Calculations on TiAl5 (space group P6322) with DFT (r2SCAN) yield a volume per atom of 16.0 Å³/atom. Calculations on Sn3Ge3Se2Te4 (space group Cm) with DFT (r2SCAN) yield a volume per atom of 29.1 Å³/atom. Calculations on Cs2AgAuTiS4 (space group C222) with rSCAN yield a volume per atom of 27.9 Å³/atom. With r²SCAN+rVV10, we obtain for ZnIn2SnO6 (space group R3) (-1.2% [0001] uniaxial strain) a volume per atom of 11.9 Å³/atom. In experiments on unstrained La2O2Te (I4/mmm), the volume is 22.26 Å³/atom (diffraction). With DFT (PBEsol), we obtain for La2O2Te (space group I4/mmm) (+2.25% uniaxial strain along [110]) a volume per atom of 21.8 Å³/atom. With DFT (PBEsol), we obtain for MgCa3O4 (space group Pmmm) a volume per atom of 12.6 Å³/atom. With DFT (PBEsol), we obtain for RuCuZn2 (space group Fm-3m) a volume per atom of 12.7 Å³/atom. Calculations on zirconium monogermanide (space group Cmcm) ((001) biaxial strain, ε = -3%) with SCAN yield a volume per atom of 18.0 Å³/atom. With DFT (LDA), we obtain for Ba2In3Ge (space group R-3m) a volume per atom of 27.3 Å³/atom. With r²SCAN+D3(BJ), we obtain for YZrInGa (space group F-43m) a volume per atom of 22.1 Å³/atom. Calculations on Cd5MgSTe5 (space group P3m1) with PET-OMat-S (machine-learned potential) yield a volume per atom of 34.3 Å³/atom. In the lab, Zr3N4 (I-43d) shows a volume of 10.94 Å³/atom (diffraction). Calculations on zirconium(IV) nitride (space group Fd-3m) with DFT (r2SCAN) yield a volume per atom of 13.6 Å³/atom.